LuIr2 (Fd-3m) / rVV10 / average volume per atom 18.2 Å³ per atom [experiment: volume = 17.18 Å³/atom (diffraction)]
orthorhombic Ag8S6Si / DFT-PBE (remark: it relaxed far from the starting structure) / average volume per atom 20.5 Å³ per atom [experiment: volume = 19.59 Å³/atom (diffraction)]
CuSiO3·H2O dioptase / PBE0 / calculated direct band gap 5.13 eV [experiment: band gap = 3.8 eV (rhombohedral dioptase, hexahydrate, powder, 300 K, UV-VIS reflectance)]
permingeatite (Cu3SbSe4) / BEEF-vdW / a 5.783 angstrom / c 11.534 angstrom [experiment: a = 5.654 Å]
monoclinic O2W / revTPSS / site-resolved spin magnetic moment of W 0.00 Bohr magnetons
Ga4SnS7 (Pc) / RPBE / average volume per atom 26.0 Å³ per atom [experiment: volume = 22.91 Å³/atom (293 K, diffraction)]
alpha-O2Sb / RPBE / E_form -1.14 eV/atom [experiment: formation enthalpy = -214 kcal/mol for Sb2O4 (orthorhombic, 298 K)]
chalcopyrite GeP2Zn (I-42d, #122) / PBE0 / E_form -0.29 eV/atom [experiment: formation enthalpy = -96.7 kJ/mol]
IrSi3 (P63mc, #186) / PBE+D3 / net magnetic moment μ 0.00 μ_B/atom
β-AuTi3 / MS2 / net magnetic moment μ 0.00 μ_B/atom
BiTaO4 (Pnna) / DFT (LDA) / electronic contribution to the dielectric constant 6.04
rock-salt SYb / OFR2 / incompressibility 72 GPa [experiment: bulk modulus = 74 GPa]
cubic AsIn (F-43m, #216) / revPBE / average volume per atom 30.3 Å³ per atom [experiment: volume = 27.79 Å³/atom (diffraction)]
B2 TmZn / optB88-vdW / average volume per atom 21.4 Å³ per atom [experiment: volume = 21.70 Å³/atom (diffraction)]
C15 TaV2 / DFT (LDA) / elastic constant C33 284 GPa / elastic constant C44 31.4 GPa / elastic constant C66 31.4 GPa
GeLi2O3 (Cmc21, #36) / PBE+D3 / a 9.569 angstrom / lattice constant b 5.445 angstrom / c 4.872 angstrom [experiment: a = 9.634, b = 5.481, c = 4.843 Å (diffraction, on the paper's own axes)]